DFT results

When SnPb3Se4 in C2/m is calculated with HSE06, the V/N is 28.8 Å³ per atom. We ran vdW-DF-cx on NbZrC2 in P-3m1 and found that its V/N is 11.9 Å³ per atom. We ran MS0 on HgS in P6_3/mmc (remark: doubtful: it relaxed to a cell whose proportions differ from the given one's by over 8%) and found that its V/N is 27.1 Å³ per atom. When HgS (F-43m) is measured, the volume is 25.05 Å³/atom (diffraction). When Zr3Nb3Ir2 in Pmm2 is calculated with PBEsol, the V/N is 17.8 Å³ per atom. When Ti6C3N2 in C2/m is calculated with SevenNet-l3i5 (machine-learned potential), the V/N is 10.9 Å³ per atom. When CuBC4N4 in P-43m is calculated with PBEsol, the V/N is 15.6 Å³ per atom. We ran PBEsol on ordered Mg0.5Zn0.5O in I-42d and found that its V/N is 11.9 Å³ per atom. When Cr7Ge in Pm-3 (-2% biaxial strain in the (111) plane) is calculated with PBEsol, the V/N is 11.3 Å³ per atom. When CNH6F in R3m is calculated with rev-vdW-DF2, the V/N is 8.3 Å³ per atom. We ran OFR2 on Ga12Y in Fm-3m and found that its V/N is 22.0 Å³ per atom. We ran PBEsol on RuSi2 in Immm and found that its V/N is 13.8 Å³ per atom. We ran r2SCAN+D3(BJ) on SiBr4 in I-43m (remark: doubtful: two programs disagree under rev-vdW-DF2) and found that its V/N is 38.9 Å³ per atom. Experimentally, SiBr4 (P21/c) has a volume of 33.91 Å³/atom (147 K, diffraction).